Task: estimate the AK13 result for HfO2 [P42/nmc] (+1.6% uniaxial strain along [110]).
Answer: electron effective mass 0.90 m_e

Task: estimate the optB86b-vdW result for Co7Ti2 [Fmmm].
Answer: magnetic moment 0.77 μB/atom

Q: What does RPA@PBEsol give for CaMn2P2 [I4/mmm] (spins ferromagnetic) (remark: doubtful: it includes the strain energy of another functional's geometry)?
A: The formation energy is -0.75 eV/atom.

Task: estimate the HSE06 result for Ir4FeLa2Ge3 [P-4m2] (remark: not the ground state).
Answer: formation energy -0.84 eV/atom

Task: estimate the r2SCAN+D3(BJ)-ATM result for CCl2F3I [Cmce] (+1.2% [001] uniaxial strain).
Answer: hole mass (harmonic mean over directions) 1.400 m_e, energy relative to the unstrained cell 0.085 meV/atom and uniaxial stress, positive in tension 0.116 GPa

Q: What does PBEsol give for Ta5Fe [P4/mmm]?
A: The volume is 16.4 Å³/atom.

Task: estimate the PBEsol+SOC result for infinite-layer NiLaO2.
Answer: magnetic moment 0.02 μB/atom

Task: estimate the PBEsol+D3(BJ) result for Cu2ZnGeS2Te2 [C2] (-1.2% biaxial strain in the (001) plane).
Answer: computed band gap 0.19 eV

Task: estimate the MACE-MPA-0 (machine-learned potential) result for Rb5CuAs2 [R-3m].
Answer: lowest optical phonon at the zone centre (negative if imaginary) 33.67 cm⁻¹

Q: What does r2SCAN give for Pb6SnSSe6 [R3m] (remark: doubtful)?
A: The hole mass (harmonic mean over directions) is 0.138 m_e.

Task: estimate the TM result for KRuBi2O6 [R3].
Answer: largest spin moment on one atom 1.849 μB

Task: estimate the HSE06 result for ilmenite-type SnCaO3.
Answer: computed smallest direct gap 5.029 eV and median energy of the optical transitions 10.73 eV

Task: estimate the MACE-MPA-0 (machine-learned potential) result for Ni2PbGa2 [P63/mmc] (on the lattice of Pt2PbGa2).
Answer: elastic constant C44 31.46 GPa, Poisson's ratio (Hill average) 0.248, longitudinal speed of sound in a polycrystal 2.963 km/s, transverse speed of sound in a polycrystal 1.714 km/s and elastic Debye temperature 208.2 K

Q: What does SG4 give for Sn2PbAu4Ag [Pmm2]?
A: The formation energy is -0.03 eV/atom.

Q: What does SG4 give for Cu6AgNi [Pmm2] (biaxially strained by +1% in the (010) plane)?
A: The density of states within about 0.2 eV of the Fermi level is 0.405 states/eV per atom.

Q: What does TPSSh give for AgNCO [P21/m]?
A: The computed band gap is 4.00 eV.

Q: What does PBEsol+DMFT give for AuNiCr2 [P4/mmm]?
A: The computed band gap is 0.00 eV.

Task: estimate the r2SCAN result for V2TiSrO8 [P-3m1] (biaxially strained by +1.2% in the (11-20) plane).
Answer: energy relative to the unstrained cell 1.412 meV/atom and mean in-plane stress, positive in tension 1.548 GPa

Task: estimate the LDA result for InCuAg2 [P3m1].
Answer: computed band gap 0.00 eV

Q: What does r2SCAN give for Nb4N3 [R-3m]?
A: The computed band gap is 0.00 eV.
As measured, NbN0.75 (alloy) has a band gap of 0 eV (metallic, no gap).

Q: What does HSE06 give for MnPdHf [I4mm]?
A: The volume is 17.5 Å³/atom.

Q: What does PBEsol give for AgFe2Ti3 [P4/mmm]?
A: The bulk modulus is 163 GPa.

Task: estimate the MACE-MPA-0 (machine-learned potential) result for Ba2IrCuO6 [I4/m] (+2% biaxial strain in the (100) plane).
Answer: volume 14.4 Å³/atom

Task: estimate the PBEsol result for Au4Rh [Immm].
Answer: formation energy 0.10 eV/atom

Task: estimate the HSE06 result for In3AlRh2Cu2Fe4Hf4 [Fmm2] (biaxially strained by +1% in the (001) plane).
Answer: computed band gap 0.00 eV

Task: estimate the HSE06+BSE result for AgBC4N4 [P-43m] (external pressure of 1.5 GPa).
Answer: binding energy of the lowest direct exciton 1.817 eV, energy of the lowest bright exciton 4.352 eV and refractive index at 589 nm with excitons 1.701

Task: estimate the r2SCAN result for MoCr4 [R-3m].
Answer: density of states within about 0.2 eV of the Fermi level 0.637 states/eV per atom

Task: estimate the vdW-DF-cx result for chalcopyrite AlAgS2.
Answer: volume 21.3 Å³/atom
Measurements on it find a volume of 20.80 Å³/atom (diffraction).

Q: What does r2SCAN give for CuScCsF6 [P312]?
A: The density is 3.536 g/cm³, the mean distance to the nearest neighbour is 2.138 Å, the lattice constant a is 5.458 Å, the lattice constant c is 6.468 Å and the mean distance from the Cu site to its 6 nearest neighbours is 2.032 Å.

Q: What does HLE17 give for C2P2O6Te2 [C2/c] (external pressure of 6 GPa)?
A: The hole mass (harmonic mean over directions) is 0.514 m_e.

Q: What does PET-OMat-S (machine-learned potential) give for Ga6BN2As5 [Cm]?
A: The bulk modulus is 72 GPa.

Task: estimate the LDA result for SnSb4Te7 [P-3m1] (remark: doubtful: the gap is so narrow that the bands may be crossed or inverted).
Answer: computed smallest direct gap 0.119 eV